Computed values

compound, symmetry, system, functional, remark, result, lab value
intermetallic WAg2Cu, "I4/mmm, no. 139", -, DFT (PBEsol), -, lowest optical phonon at the zone centre (negative if imaginary) 120.5 cm⁻¹, -
tantalum niobium germanide (Ta2NbGe6), "C222, no. 21", -, DFT (PBEsol), -, lowest optical phonon at the zone centre (negative if imaginary) 84.11 cm⁻¹; electron-phonon coupling constant λ 0.571; electrons' mean free path at 300 K 4.816 nm, -
intermetallic Y2PdAg, "Fm-3m, no. 225", -, MACE-MPA-0 (machine-learned potential), -, lowest optical phonon at the zone centre (negative if imaginary) 40.45 cm⁻¹, -
perovskite KTO, -, -, PET-OMAD-S (machine-learned potential), -, lowest optical phonon at the zone centre (negative if imaginary) 108.3 cm⁻¹; mean lattice thermal conductivity at 300 K 15.26 W/(m K); mean lattice thermal conductivity at 300 K with a single isotope of each element 15.34 W/(m K), thermal conductivity = 13.1 W/(m K) (300 K)
intermetallic YMn2Pb2, "I4/mmm, no. 139", -, HISS, not the ground state, lowest optical phonon at the zone centre (negative if imaginary) 40.73 cm⁻¹, -
ZrSn3S7Se, P3m1, +3.38% shear strain between [11-20] and [1-100], rVV10, -, lowest optical phonon at the zone centre (negative if imaginary) 18.88 cm⁻¹, -
intermetallic TiCu3, "P4/mmm, no. 123", -, DFT (PBEsol), -, lowest optical phonon at the zone centre (negative if imaginary) 141.6 cm⁻¹, -
BaPt2BAs, "I4mm, no. 107", -, HSE06 hybrid DFT, -, lowest optical phonon at the zone centre (negative if imaginary) 25.63 cm⁻¹, -